Si3CGe2 (space group P3m1); r2SCAN+SOC; mean atomic volume: 17.5 A^3/atom
NbMn4Ni4As4 (space group I4/m); PBE; a-axis length: 10.04 angstrom; lattice parameter c: 3.557 angstrom
manganese selenide MnSe (space group Cmc2_1), uniaxial strain ∥ [010]: +2%; PBEsol; max. atomic spin moment m_s: 3.928 μB; strain energy per atom: 0.670 meV/atom; uniaxial stress (tension positive): 0.573 GPa
intermetallic NiPd (space group R-3m); PBE; near-Fermi-level density of states (DOS, window half-width ≈ 0.2 eV): 1.666 states/eV per atom; mean magnitude of the group velocity on the Fermi surface: 2.806 10⁵ m/s; spin polarization near the Fermi level: -78.67 %; max. atomic spin moment m_s: 0.832 μB; E − E(P4/mmm): 31.31 meV/atom
SMoO6, ultrathin sheet; PBE; formation energy per atom: -1.04 eV/atom
SiSn (space group Pm-3m); PET-OMat-S (machine-learned potential); E − E(Cm): 359.4 meV/atom
tetragonal BaTiO3, (100) in-plane biaxial strain of +1.5%, no out-of-plane cell relaxation; PET-MAD-S 1.6 (machine-learned potential); strain energy per atom: 4.898 meV/atom; avg. in-plane stress (+ = tension): 3.831 GPa
SbB3N4 (space group Pmm2); LDA; mean atomic volume: 13.0 A^3/atom
vanadium rhodium arsenide VRhAs (space group Pnma); PBE; a-axis length: 6.195 angstrom; unit-cell edge length b: 3.906 angstrom; lattice parameter c: 7.302 angstrom
GeC7 (space group P-43m), +1% biaxial strain in the (001) plane, other dimensions held; PBE; mean nearest-neighbor separation: 1.666 angstrom; shortest Ge–X distance (X in the first shell): 1.835 angstrom; maximum first-shell Ge–neighbour separation r_max: 1.835 angstrom
silver chromium oxide Ag2CrO4 (space group Cmcm); PBEsol; mean atomic volume: 13.4 A^3/atom; vs measured: Ag2CrO4 (Pnma): volume = 13.99 Å³/atom (diffraction)
lutetium bismuth phosphide Lu4Bi3P (space group Pm-3m); revTPSS; minimum optical phonon frequency ω_min at the Γ point (imaginary modes negative): 23.22 cm^-1
Nb4CrN5 (space group I4/mmm); PET-OMat-S (machine-learned potential) (remark: not the ground state); minimum optical phonon frequency ω_min at the Γ point (imaginary modes negative): -152.3 cm^-1
intermetallic MnFeAl2Sn2 (space group P-4m2); r2SCAN+rVV10; magnetization M: 0.72 μB per atom
CuPdNiSn (space group F-43m); PBE; crystallographic density D_x: 9.759 g/cm^3; mean nearest-neighbor separation: 2.677 angstrom; a-axis length: 6.183 angstrom; Sn-site bond length averaged over the 8 nearest neighbours: 2.677 angstrom
Ge3Si5 (space group Cmm2); optB88-vdW; mean atomic volume: 21.6 A^3/atom
intermetallic TaZn2 (space group Fd-3m); r2SCAN+SOC; B_0: 169 GPa
sodium silver fluoride Na3Ag2F5 (space group Immm), uniaxial strain ∥ [001]: +2%; PET-MAD-S 1.6 (machine-learned potential); strain energy per atom: 0.743 meV/atom; uniaxial stress (tension positive): 0.887 GPa
Al4SbAs3 (space group Pmm2); PBEsol; minimum optical phonon frequency ω_min at the Γ point (imaginary modes negative): 64.95 cm^-1
CaB2SnO6 (space group R-3); HSE06@PBE; calculated lowest direct bandgap: 6.200 eV
Hf2Si6C7Ge (space group P3m1); MACE-MPA-0 (machine-learned potential) (remark: without LO-TO splitting); top zone-centre optical mode: 843 cm^-1
tin hafnium sulfide SnHfS4 (space group Cmmm); PBEsol; a-axis length: 8.452 angstrom; unit-cell edge length b: 8.590 angstrom; lattice parameter c: 3.718 angstrom; crystallographic density D_x: 5.235 g/cm^3; mean nearest-neighbor separation: 2.498 angstrom
ZrNb3C2N2 (space group P3m1); SevenNet-l3i5 (machine-learned potential); mean atomic volume: 11.5 A^3/atom
tin platinum selenide SnPt2Se6 (space group P-3m1); r2SCAN+D3(BJ); near-Fermi-level density of states (DOS, window half-width ≈ 0.2 eV): 0.089 states/eV per atom